Computed values

DFT (PBE) run on WMoN2 (space group Pmma) finished: E_f = -0.32 eV atom⁻¹
DFT (PBE) run on yttrium mononitride (YN) (space group P63/mmc), P63/mmc before relaxation finished: Voigt–Reuss–Hill shear modulus = 52.03 GPa, isotropic Young's modulus in the Voigt–Reuss–Hill (VRH) scheme = 137.7 GPa, energy difference ΔE vs. the rock salt (B1) structure = 88.04 meV per atom, polycrystalline Poisson's ratio ν (Hill average) = 0.323
DFT (PBEsol) run on HfAuGa (space group P-6m2), +3% biaxial strain parallel to (0001) finished: calculated energy gap = 0.00 eV
non-SCC DFTB (tight binding) run on orthorhombic tridymite (SiO2) (space group C2221) finished: volume per atom = 13.9 Å³ per atom [experiment: volume 15.08 Å³/atom (diffraction)]
DFT (PBEsol) run on Pt (space group Im-3m) finished: density of states within about 0.2 eV of the Fermi energy = 0.998 states/eV per atom, mean carrier speed at the Fermi energy = 6.647 10⁵ m/s
PET-MAD-S 1.6 (machine-learned potential) run on HfSiO4 (space group Cmmm), +2.4% biaxial strain in the (001) plane finished: volume per atom = 10.5 Å³ per atom [experiment: unstrained HfSiO4 (I41/amd): volume 10.73 Å³/atom (diffraction)]
DFT (PBE) run on La2Rh3Ni2B4 (space group Fmmm) finished: lattice parameter along the a axis = 5.388 Å, cell length b = 10.44 Å, cell parameter along the c axis = 10.83 Å
DFT (PBE) run on ZrTiSiGe (space group Pm), at a pressure of 8 GPa finished: calculated energy gap = 0.00 eV
DFT (PBEsol) run on In3GaPSb2As (space group Pmm2), uniaxially strained by -3% along [001], zero transverse strain finished: lowest zone-center optical phonon frequency (negative if imaginary) = 38.52 1/cm
AM05 run on Cd3ZnF8, sheet finished: ionization potential = 8.63 eV
DFT (PBEsol) run on 2H-gallium(III) phosphide, +1% [1-100] uniaxial strain finished: volume per atom = 20.2 Å³ per atom [experiment: unstrained GaP (F-43m): volume 20.24 Å³/atom (diffraction)]
DFT (PBE) run on HfTi3O8 (space group Cm), -1% biaxial strain in the (100) plane finished: volume per atom = 12.7 Å³ per atom
MACE-MPA-0 (machine-learned potential) run on PbBeS2 (space group R-3m) finished: lowest zone-center optical phonon frequency (negative if imaginary) = -252.1 1/cm
DFT (PBE) run on Re2S3Se (space group P3m1) finished: magnetic moment = 0.06 μ_B/atom
r2SCAN meta-GGA run on PbBi2V2O9 (space group Cmc21) finished: largest on-site spin moment = 0.000 Bohr magnetons
GLLB-SC run on SnGeS2 (space group Pmn21), applied [001]–[010] shear of +4.5% finished: calculated energy gap = 1.31 eV
revTPSS run on SiSn (space group P63mc) (remark: doubtful: it includes the strain energy of another functional's geometry) finished: E_f = 0.17 eV atom⁻¹
PET-OMAD-S (machine-learned potential) run on wurtzite lithium fluoride, -1% biaxial strain parallel to (0001) finished: energy difference ΔE with respect to the unstrained lattice = 0.565 meV per atom, average in-plane stress (σ_xx + σ_yy)/2 (tensile > 0) = -0.945 GPa
MACE-MPA-0 (machine-learned potential) run on Al3B3N5As (space group Cm) finished: volume per atom = 11.1 Å³ per atom
PET-OMat-S (machine-learned potential) run on Rb4AgCl5 (space group Immm) finished: volume per atom = 33.8 Å³ per atom
r2SCAN meta-GGA run on MgCdZnTe3 (space group P3m1), +1% biaxial strain parallel to (0001) finished: lowest zone-center optical phonon frequency (negative if imaginary) = 29.73 1/cm, mean electronic dielectric constant ε_∞ = 6.680, zero-frequency electronic refractive index (directional average) = 2.585
DFT (PBEsol) run on alpha-tricadmium tellurate, +1% biaxial strain parallel to (001) finished: volume per atom = 12.7 Å³ per atom
DFT (PBE) run on KSrTiBiO6 (space group F-43m) finished: volume per atom = 13.6 Å³ per atom
DFT (PBE) run on HfTi5Si6 (space group Pmmm), at a pressure of 20 GPa finished: density of states within about 0.4 eV of the Fermi energy = 0.507 states/eV per atom
GFN1-xTB (tight binding) run on rutile ruthenium oxide, +1% [001] uniaxial strain (remark: without LO-TO splitting) finished: highest optical phonon frequency at Γ = 537 1/cm [experiment: unstrained RuO2 (rutile, P42/mnm): highest zone-centre phonon 716 cm⁻¹ (single crystal, B2g, highest of Raman-active modes only, Raman scattering)]
DFT (PBE) run on Ca3Mn2O7 (space group Cmcm), -3.6% [001] uniaxial strain (remark: doubtful: the result may have an error that comes from the set-up or the analysis) finished: average electron effective mass = 0.95 m₀
DFT-LDA run on Al2TeSe (space group Cm) (remark: doubtful) finished: average electron effective mass = 0.37 m₀
SevenNet-0 (machine-learned potential) run on tantalum(V) oxide (Ta2O5) (space group Pmm2) (remark: doubtful) finished: volume per atom = 12.8 Å³ per atom [experiment: Ta2O5 (Pmmm): volume 12.73 Å³/atom (diffraction)]
DFT (PBEsol) run on Ga3ScO6 (space group Cm), -2.4% biaxial strain parallel to (001) finished: lattice parameter along the a axis = 12.24 Å, cell length b = 3.035 Å, cell parameter along the c axis = 5.985 Å, ρ_calc = 5.371 g cm⁻³, ⟨d_NN⟩ = 1.871 Å, shortest Ga–neighbor distance in the first coordination shell = 1.836 Å
DFT (PBEsol) run on zinc metatitanate (ZnTiO3) (space group R-3), in the CdTiO3 lattice finished: calculated energy gap = 2.99 eV [experiment: unstrained ZnTiO3 (R-3): band gap 3.1 eV]
DFT (PBE) run on FeCoW2O8 (space group P2), (001) biaxial strain, ε_∥ = +3%, ε_⊥ = 0 (remark: doubtful: the gap is so narrow that the bands may be crossed or inverted) finished: calculated energy gap = 0.04 eV
MACE-MPA-0+D3(BJ) (machine-learned potential) run on YSc2N3 (space group P-3m1) (remark: without LO-TO splitting) finished: highest optical phonon frequency at Γ = 645 1/cm